- Hg2Cd3MgSe6 (P3m1, no. 156): PBEsol (remark: without LO-TO splitting) top zone-centre optical mode 287 cm-1
- B5N2As3 (R3m, no. 160), at p = 3 GPa: r2SCAN (remark: without LO-TO splitting) top zone-centre optical mode 1124 cm-1
- HgPd7 (Fm-3m, no. 225): HSE06 (remark: without LO-TO splitting) top zone-centre optical mode 209 cm-1
- CsCl2 (I4/mmm, no. 139), under uniaxial strain of -0.5% in the [100] direction: PBEsol (remark: without LO-TO splitting) top zone-centre optical mode 346 cm-1
- BiPb2Sr (P4/mmm, no. 123), (110) biaxial strain, ε = +1.6%: PET-OMat-S (machine-learned potential) (remark: without LO-TO splitting) top zone-centre optical mode 115 cm-1
- Fe3Sr2O5 (Cmmm, no. 65), fixed Sr2Cu3O5 cell: PET-OMat-S (machine-learned potential) (remark: without LO-TO splitting) top zone-centre optical mode 641 cm-1
- ordered Mo0.5W0.5SeTe (P3m1, no. 156): r2SCAN+rVV10 (remark: without LO-TO splitting) top zone-centre optical mode 324 cm-1
- pyrochlore Ti2Lu2O7 (Fd-3m, no. 227), under uniaxial strain of +1% in the [001] direction: PBEsol (remark: without LO-TO splitting) top zone-centre optical mode 784 cm-1
- InTl3K2Br6 (C2, no. 5), (001) biaxial strain, ε = +1.5%: PBEsol (remark: without LO-TO splitting) top zone-centre optical mode 120 cm-1
- Al3PtNb2 (P3m1, no. 156): r2SCAN (remark: without LO-TO splitting) top zone-centre optical mode 357 cm-1
- IrLa2Te (R-3m, no. 166): HSE06 (remark: without LO-TO splitting) top zone-centre optical mode 153 cm-1
- wurtzite MnTe: PBEsol (remark: not the ground state; without LO-TO splitting) top zone-centre optical mode 186 cm-1 [measured: MnTe (F-43m): highest zone-centre phonon 190 cm⁻¹ (film, 17 K, Raman scattering)]
- AgRh2Y3 (P4/mmm, no. 123), (001) biaxial strain, ε = -0.75%: PBEsol (remark: without LO-TO splitting) top zone-centre optical mode 190 cm-1
- AgCa2Sb (Fm-3m, no. 225): PET-MAD-S 1.6 (machine-learned potential) (remark: without LO-TO splitting) top zone-centre optical mode 172 cm-1
- Zr4AgGa (I422), -0.8% uniaxial strain along [100]: MACE-MPA-0 (machine-learned potential) (remark: without LO-TO splitting) top zone-centre optical mode 155 cm-1
- Zr2SiAsTe2 (P-4m2, no. 115), +2.25% biaxial (001) strain at constant perpendicular cell length: r2SCAN+D3(BJ) (remark: without LO-TO splitting) top zone-centre optical mode 339 cm-1
- alpha-Bi, (11-20) biaxial strain, ε = -1.6%: r2SCAN (remark: without LO-TO splitting) top zone-centre optical mode 112 cm-1 [measured: unstrained Bi (A7, R-3m): highest zone-centre phonon 2.9 THz (A1g mode, pump-probe coherent phonon)]
- SnAu5 (R32, no. 155), uniaxially strained by +1.5% along [0001], zero transverse strain: HSE06 (remark: without LO-TO splitting) top zone-centre optical mode 121 cm-1
- SnCsFBr2 (P21/m, no. 11), at p = 6 GPa: HSE03+SOC (remark: without LO-TO splitting) top zone-centre optical mode 452 cm-1
- AlYN2 (C2/m, no. 12): LDA (remark: without LO-TO splitting) top zone-centre optical mode 807 cm-1
- GaInS3 (Cmc21, no. 36), (010) biaxial strain, ε = -0.75%: PET-OMat-S+D3(BJ) (machine-learned potential) (remark: without LO-TO splitting) top zone-centre optical mode 382 cm-1
- CdCa2NSb (P4/mmm, no. 123), fixed Ca2ZnNSb cell: r2SCAN (remark: without LO-TO splitting) top zone-centre optical mode 823 cm-1
- GeCu2O4 (Fddd, no. 70), (110) biaxial strain, ε = -1%: r2SCAN (remark: without LO-TO splitting) top zone-centre optical mode 782 cm-1
- Mg4IrAuIn2 (P-6m2): MACE-MPA-0 (machine-learned potential) (remark: without LO-TO splitting) top zone-centre optical mode 303 cm-1